compound & symmetry & system & functional & volume [Å³ per atom] & measured \\
\hline
Pt2Tl3 & P-3m1 & - & HSE12s & 22.0 & - \\
O6 Ta3 Zr1 & R-3, No. 148 & - & MACE-MPA-0 (machine-learned potential) & 14.4 & - \\
Sb2 U1 & P4/nmm, No. 129 & - & DFT-r2SCAN & 28.0 & volume 26.59 Å³/atom (diffraction) \\
Cs2 Pb1 S4 Zn2 & C2/m, No. 12 & - & DFT-PBEsol & 26.8 & - \\
tetragonal Mo₂B & I4/mcm, No. 140 & uniaxial strain ε = +1% along [001] & DFT-PBEsol & 12.0 & unstrained Mo2B (I4/mcm): volume 12.15 Å³/atom (diffraction) \\
Rh & Fm-3m & -1% uniaxial strain along [110] & DFT-PBEsol & 13.4 & unstrained Rh (Fm-3m): volume 13.75 Å³/atom (diffraction) \\
Li4Cu5 & I4/mmm & - & MACE-MPA-0 (machine-learned potential) & 12.9 & - \\
Ti2VMoC4 & C2/m & - & DFT-r2SCAN & 9.8 & - \\